As substituting for S in Al4Se3S [P3m1] (25% As) was studied in r2SCAN+D4, where its largest atomic spin magnetic moment equals 0.194 Bohr magnetons.
Within r²SCAN, silver cobalt aluminum oxide (AgCoAlO3) [Imm2, No. 44] (remark: not the ground state) is found to have a largest atomic spin magnetic moment of 2.443 Bohr magnetons.
vanadium molybdenum oxide (VMoO5) [P4/n, No. 85] was studied in HSE, where its largest atomic spin magnetic moment equals 1.017 Bohr magnetons. As measured, VMoO5 (P4/n) has an ordered moment of 0.41 μB (for V, 2 K, neutron powder diffraction).
Within SCAN, a substitutional bismuth impurity at the silicon site (Bi_Si) (site 2 of 2) in alpha-Si3N4 (1 out of 12) is found to have a largest atomic spin magnetic moment of 0.190 Bohr magnetons.
Within GGA-PBE, the ilmenite NiTiO3 (0001) surface (4.5 Å thick layer) (remark: not the ground state) is found to have a largest atomic spin magnetic moment of 1.528 Bohr magnetons.
Within r²SCAN, cubic perovskite KMnF3 is found to have a largest atomic spin magnetic moment of 4.629 Bohr magnetons. As measured, KMnF3 (Pm-3m) has an ordered moment of 5 μB (perovskite, for Mn).
Within GGA-PBEsol, Sc12Ga4CN15 [R3m] (remark: doubtful: the moment doesn't fit the electron count, so bands are partly filled on this k-mesh) is found to have a largest atomic spin magnetic moment of 0.132 Bohr magnetons.
strontium iron oxide (Sr3Fe2O5) [Immm, No. 71] was studied in HSE, where its largest atomic spin magnetic moment equals 3.353 Bohr magnetons. Experimentally, it has an ordered moment of 2.76 μB (for Fe, 1.4 K, neutron powder diffraction).
Within GGA-PBEsol, lanthanum iron aluminum oxide (La2FeAlO6) [R-3, No. 148] is found to have a largest atomic spin magnetic moment of 3.771 Bohr magnetons.
Within GGA-PBE, N substituting for O (next to 3 Ca and 3 Sr) in Sr2CaO3 [P-3m1] (under -2.4% of biaxial strain in the (0001) plane ({111} on the underlying cubic axes), 16.7% N) (remark: doubtful) is found to have a largest atomic spin magnetic moment of 0.630 Bohr magnetons.
Within RPBE, NiAl2O4 spinel is found to have a largest atomic spin magnetic moment of 1.602 Bohr magnetons.
iron nickel oxide (FeNiO2) [P4/mmm, No. 123] was studied in PW91, where its largest atomic spin magnetic moment equals 3.674 Bohr magnetons.
trirutile CoTa2O6 was studied in LDA+U, where its largest atomic spin magnetic moment equals 2.658 Bohr magnetons.
calcite-type MnCO3 was studied in GGA-PBE, where its largest atomic spin magnetic moment equals 4.495 Bohr magnetons. In experiments on it, the ordered moment is 5 μB (calcite, for Mn).
Within r²SCAN, a neutral nitrogen vacancy (V_N) (site 2 of 5) in ordered In0.4Ga0.6N [Cm, No. 8] (30-site supercell) is found to have a largest atomic spin magnetic moment of 0.099 Bohr magnetons.
The (100) facet of hafnium vanadium oxide (HfVO4) [P21, No. 4] (4.8 Å thick layer) was studied in GGA-PBEsol, where its largest atomic spin magnetic moment equals 0.612 Bohr magnetons.